Task: estimate the B3LYP result for Li2Ti3Pd2AgInAl2 [Imm2].
Answer: average volume per atom 16.5 A^3/atom

Task: estimate the DFT (r2SCAN) result for InTiS<sub>2</sub> [P6<sub>3</sub>/mmc].
Answer: average volume per atom 20.8 A^3/atom

Measurements on KIO3 (P1) find a volume of 17.78 Å³/atom (diffraction).
Task: estimate the DFT (r2SCAN) result for KIO<sub>3</sub> [R3c].
Answer: average volume per atom 17.8 A^3/atom

Q: What does DFT (r2SCAN) give for Sc<sub>2</sub>ReRu [Fm-3m] (no spin)?
A: The average volume per atom is 16.7 A^3/atom.

Q: What does r²SCAN+rVV10 give for Cs<sub>3</sub>SbF<sub>6</sub> [R3]?
A: The average volume per atom is 22.8 A^3/atom.

Q: What does r²SCAN+rVV10 give for Tl<sub>4</sub>Zr<sub>3</sub>Se<sub>8</sub> [R-3m]?
A: The average volume per atom is 26.9 A^3/atom.

As measured, FeTiO3 (R-3) has a volume of 10.53 Å³/atom (diffraction).
Q: What does r²SCAN+U give for FeTiO<sub>3</sub> [P-1]?
A: The average volume per atom is 10.6 A^3/atom.

Task: estimate the DFT (r2SCAN) result for Rb<sub>2</sub>BaCu [P-3m1].
Answer: average volume per atom 59.8 A^3/atom

Q: What does DFT (r2SCAN) give for hexagonal ErInO<sub>3</sub>?
A: The average volume per atom is 13.7 A^3/atom.

Q: What does DFT (r2SCAN) give for Cu<sub>2</sub>TiSe<sub>3</sub> [Pmmn]?
A: The average volume per atom is 22.6 A^3/atom.

Q: What does DFT (r2SCAN) give for V<sub>5</sub>Si<sub>2</sub>N<sub>8</sub> [P-6m2]?
A: The average volume per atom is 9.5 A^3/atom.

In the lab, LiBF4 (P3121) shows a volume of 12.67 Å³/atom (200 K, diffraction).
Q: What does r²SCAN+rVV10 give for LiBF4 [Cmcm]?
A: The average volume per atom is 9.7 A^3/atom.

As measured, KO2 (I4/mmm) has a volume of 18.16 Å³/atom (diffraction).
Task: estimate the HSE06+D3 result for KO2 [Immm].
Answer: average volume per atom 16.7 A^3/atom

Q: What does r²SCAN+rVV10 give for RuI2 [P-3m1]?
A: The average volume per atom is 28.4 A^3/atom.

Q: What does r²SCAN+rVV10 give for K<sub>3</sub>(O<sub>2</sub>)Br [P4/mmm]?
A: The average volume per atom is 25.8 A^3/atom.

Task: estimate the r²SCANh result for K<sub>2</sub>ZnAlAs<sub>2</sub>Cl [I-4m2].
Answer: average volume per atom 25.2 A^3/atom

Q: What does DFT (r2SCAN) give for ScAl<sub>4</sub> [Cmmm]?
A: The average volume per atom is 16.9 A^3/atom.

Q: What does r²SCAN+rVV10 give for Sr<sub>2</sub>PaP<sub>3</sub> [Immm]?
A: The average volume per atom is 26.4 A^3/atom.

Task: estimate the DFT (r2SCAN) result for TaW<sub>3</sub>C<sub>4</sub> [P-6m2].
Answer: average volume per atom 10.7 A^3/atom

Task: estimate the r²SCAN+rVV10 result for MgBe<sub>3</sub>Te<sub>4</sub> [I-42m].
Answer: average volume per atom 25.0 A^3/atom

As measured, PbHfS3 (Pnma) has a volume of 23.40 Å³/atom (diffraction).
Task: estimate the r²SCAN+rVV10 result for PbHfS<sub>3</sub> [Pnma].
Answer: average volume per atom 22.8 A^3/atom

Q: What does r²SCANh give for CsPbBi [C222<sub>1</sub>]?
A: The average volume per atom is 44.4 A^3/atom.

Q: What does DFT (r2SCAN) give for Sc<sub>4</sub>Zr<sub>3</sub>O<sub>12</sub> [P-1]?
A: The average volume per atom is 11.7 A^3/atom.

Task: estimate the r²SCAN+rVV10 result for CsRb<sub>2</sub>TlNd<sub>4</sub>Te<sub>8</sub> [C2/m].
Answer: average volume per atom 38.8 A^3/atom